Computed values

| Formula | Space group | Case | Theory | Remark | Result | measured |
|---|---|---|---|---|---|---|
| Sn3InAg12 | P4/mmm, tetragonal | neutral vacancy on the tin sublattice (VSn) (site 1 of 2), 32-atom cell | SCAN | doubtful | mean density of states in a window of roughly ±0.4 eV centred on E_F 0.317 states/eV per atom | - |
| Zr2SnSTe4Se | Cm, monoclinic | - | DFT-PBEsol | - | ρ_calc 6.080 g/cm³; mean nearest-neighbor separation 2.730 angstrom; unit-cell parameter a 20.80 angstrom; unit cell dimension b 3.766 angstrom; cell length c 6.434 angstrom; conventional unit cell angle β 90.01 ° | - |
| Ga4SnSb2Te | I-42m | Se substituting for Te, 1 in 4 | HSEsol | - | calculated maximum bandgap in the neighbourhood of the Fermi energy 0.723 eV; calculated energy gap between occupied and unoccupied states 0.723 eV | - |
| HgP2 | P63/mmc | (11-20) surface, 6.6 Å film | DFT-HSE06 | doubtful: this k-mesh is coarse for a metal | work function φ 5.09 eV | - |
| β-PbO2 | P42/mnm | - | N12 | - | atomic volume 14.1 Å³ per atom | volume = 13.88 Å³/atom (diffraction) |
| CrTi2 | I4/mmm, tetragonal | - | PET-OMat-S (machine-learned potential) | - | lowest optical phonon frequency at Γ (imaginary shown as negative) 168.1 cm⁻¹ | - |
| Al2ZnPtY | I4mm, tetragonal | (100)-oriented surface, 12.2 Å film | DFT-PBEsol | - | surface formation energy 1.56 J/m^2 | - |
| BaMo3Te3 | P63/m | - | DFT-HSE06 | - | elastic stiffness constant C33 182.4 GPa; elastic stiffness constant C44 38.51 GPa; Poisson's ratio (Voigt–Reuss–Hill average) 0.246; longitudinal sound speed in the polycrystalline material 3.548 km s⁻¹; polycrystalline shear wave velocity 2.060 km s⁻¹; elastic-constant Debye temperature T_D 229.4 K | - |
| Ga6In2P7As | R3m, rhombohedral | mercury at the gallium position (HgGa) (site 6 of 6), 1 in 18 | DFT-HSE06 | - | calculated maximum bandgap in the neighbourhood of the Fermi energy 1.569 eV; calculated energy gap between occupied and unoccupied states 0.000 eV | - |
| InAgSe2 | R-3m, rhombohedral | scandium at the silver position (ScAg), 25% Sc | DFT-r2SCAN | - | mean density of states in a window of roughly ±0.4 eV centred on E_F 0.221 states/eV per atom | - |
| V10Ge7 | P-31m | Sb substituting for Ge (12-fold site), 1 in 14 | PET-OMAD-S (machine-learned potential) | - | energy of substitution 1.11 eV | - |
| CuNi5 | P4/mmm, tetragonal | (101)-oriented surface, 7.2 Å film | DFT (LDA) | - | mean density of states in a window of roughly ±0.2 eV centred on E_F 1.634 states/eV per atom; spin polarization near E_F -78.66 %; maximum spin magnetic moment on a single atom 0.722 μB | - |
| CoFCl | P2_1/m, monoclinic | freestanding sheet, 2 layers | DFT-HSE06 | - | maximum spin magnetic moment on a single atom 2.688 μB | - |
| double perovskite NbLuSr2O6 | - | (010)-oriented surface, 11.6 Å film | SOGGA | - | ionisation energy 5.50 eV | - |
| Sb2SSeTe | - | neutral vacancy on the sulfur sublattice (VS) (site 1 of 2) in a sheet, 20-atom cell | DFT (LDA) | - | ionisation energy 4.65 eV | - |
| Hf5Te4 | I4/m, tetragonal | - | MS-PBEl | - | mean density of states in a window of roughly ±0.4 eV centred on E_F 0.564 states/eV per atom | - |